Computed values

HSE06@PBE gives ordered Mg₀.₅Cd₀.₅In₂S₄ [F4̄3m] a calculated E_g of 2.41 eV.

DFT-PBE gives ordered Ge₀.₂₅Si₀.₇₅ [Cm] (-2% axial strain in the [001] direction) a calculated E_g of 0.32 eV.

rVV10 gives ordered In₀.₅Ga₀.₅Se [P6₃mc] a bulk modulus of 29 GPa.

DFT-PBE gives WPt [Pmma] a bulk modulus of 300 GPa.

PET-MAD-S 1.6 (machine-learned potential) gives ordered Ga₀.₇₅Al₀.₂₅N [P3m1] ((0001) biaxial strain, ε = +1%) a lowest zone-centre optic mode frequency (negative when imaginary) of 111.0 cm-1.

DFT-r2SCAN predicts that Zr4SeTe7 [P3m1] (remark: doubtful: it includes the strain energy of another functional's geometry) has an enthalpy of formation of -1.00 eV/atom.

rev-vdW-DF2 gives ordered GeS₀.₂₅Se₀.₇₅ [Pm] (pressurized to 4 GPa) a cell volume per atom of 20.7 Å³ per atom.

DFT (LDA) predicts that GeSi₅C₆ [P3m1] has a reciprocal of the direction-averaged inverse hole effective mass of 0.613 m0.

DFT-PBE gives cubic Laves phase Pt₂Na a lowest zone-centre optic mode frequency (negative when imaginary) of 73.18 cm-1.

r2SCAN+rVV10 gives ordered MoSSe₀.₅Te₀.₅ [P3m1] ((0001) biaxial strain, ε = +1%) a calculated E_g (direct) of 1.093 eV.

PET-OMat-S (machine-learned potential) predicts that CsBaSb4 [Pm] has an enthalpy of formation of -0.49 eV/atom.

WC predicts that GaInBAs₃ [P3m1] (remark: doubtful: it includes the strain energy of another functional's geometry) has an enthalpy of formation of 0.09 eV/atom.

DFT-PBEsol gives hcp Mn [P63/mmc] a Fermi-level density of states of 1.377 states/eV per atom, a Fermi velocity averaged over the Fermi surface of 3.199 10⁵ m/s and an energy per atom referenced to the P4132 structure of -4.53 meV atom⁻¹.

DFT-PBEsol predicts that a nanosheet of PtSnS₄ has a reciprocal of the direction-averaged inverse hole effective mass of 0.477 m0.

HSE06@PBE gives ordered GaSe₀.₅S₀.₅ [P6₃mc] a calculated E_g (direct) of 2.125 eV.

BLYP predicts that ordered Sr₀.₅Ca₀.₅HfO₃ [I4̄2m] has a reciprocal of the direction-averaged inverse hole effective mass of 0.943 m0.

HSE06@PBE gives a nanosheet of ordered AlTe₀.₅Se₀.₅ (remark: doubtful) an electron affinity χ of 3.53 eV.

DFT-PBEsol gives Al₃LuO₆ [R3] an electron effective mass m* of 0.39 m0.

WC predicts that Sn₂Mn [I4/mcm] (under biaxial strain of -2.25% in the (100) plane, other dimensions fixed) has a N(E) within ~0.2 eV of E_F of 0.527 states/eV per atom, a near-E_F spin polarization of -33.50 % and a maximum local spin moment of 2.170 μB. Experiment gives unstrained Sn2Mn (CuAl2 (C16) type, I4/mcm) an ordered moment of 2.36 μB (for Mn, 77 K, neutron diffraction).

DFT-r2SCAN predicts that NaCl-type SrO has a crystallographic density D_x of 4.982 g/cc, a mean nearest-neighbour distance of 2.585 Å, an a-axis lattice constant of 5.170 Å and a mean O-site bond distance (CN = 6) of 2.585 Å. Experiment gives SrO (Fm-3m) a density of 5.02 g/cm³ and a = 5.134 Å (rock-salt).

PBE+D3(BJ) predicts that GaAlAsSb [P3m1] (-1% biaxial strain in the (0001) plane) has a calculated E_g of 0.34 eV.

PET-MAD-S 1.6 (machine-learned potential) gives PtPb [P63/mmc] (-0.5% biaxial strain in the (10-10) plane) a strain energy per atom of 0.589 meV atom⁻¹ and a ⟨σ_∥⟩ (tension positive) of -0.796 GPa.

DFT-r2SCAN gives FePt₃ [Pm3̄m] (at the lattice parameters of Co₃Fe) a N(E) within ~0.2 eV of E_F of 0.851 states/eV per atom, a Fermi velocity averaged over the Fermi surface of 4.429 10⁵ m/s, a near-E_F spin polarization of -36.04 % and a maximum local spin moment of 2.984 μB. In the lab, unstrained FePt3 (phase not stated) shows an ordered moment of 3.3 μB (for Fe).

DFT-PBE gives ordered Sn₀.₅Ge₀.₂₅Si₀.₂₅ [P3m1] (under uniaxial strain of +3% in the [0001] direction, other dimensions fixed) a mean nearest-neighbour distance of 2.647 Å, a minimum first-shell distance around Ge of 2.583 Å and a first-shell Ge bond distance (max.) of 2.750 Å.

DFT-PBE gives RuCo3Si4 [R3] (+2% biaxial strain in the (0001) plane) (remark: doubtful) a strain energy per atom of 10.22 meV atom⁻¹.

DFT-r2SCAN gives ordered Ca₃Si₀.₅Ge₀.₅N [Fm3̄m] a bulk modulus of 62 GPa.

DFT-r2SCAN gives Zn2VP2O9 [I4cm] a maximum local spin moment of 1.090 μB. Measurements on it find an ordered moment of 0.66 μB (for V, 1.5 K, neutron powder diffraction).

GFN1-xTB (tight binding) gives SnSi3C4 [P-43m] (+0.5% uniaxial strain along [111]) a cell volume per atom of 11.7 Å³ per atom.

r2SCAN+SOC predicts that rock-salt ScAs [Fm-3m] has a Fermi-level density of states of 0.107 states/eV per atom.

DFT-PBE gives V2O5 [C2/c] (on the lattice of Nb2O5) a mean nearest-neighbour distance of 1.676 Å and a mean V-site bond distance (CN = 6) of 2.116 Å.

SevenNet-0 (machine-learned potential) predicts that ordered Sn₀.₅Ge₀.₅Si₂N₄ [Pm] (+3% axial strain in the [001] direction) has a strain energy per atom of 6.528 meV atom⁻¹ and a uniaxial stress (tension positive) of 6.059 GPa.

DFT-PBE predicts that AlSc₂YN₄ [C2/m] ((100) biaxial strain, ε = -1%) has a strain energy per atom of 3.259 meV atom⁻¹ and a ⟨σ_∥⟩ (tension positive) of -4.356 GPa.